Simulation summary

Q: What does hybrid DFT (HSE06) give for Be substituting for As (6-fold site) in alpha-As2Te3 (space group C2/m) (8.33% Be)?
A: The calculated widest gap near the Fermi level is 0.678 eV and the calculated gap between filled and empty levels is 0.000 eV.
In the lab, undoped As2Te3 (C2/m) shows a band gap of 0.43 eV.

Task: estimate the SCAN+rVV10 result for Al3BP2As2 (space group No. 25).
Answer: calculated widest gap near the Fermi level 0.979 eV and calculated gap between filled and empty levels 0.979 eV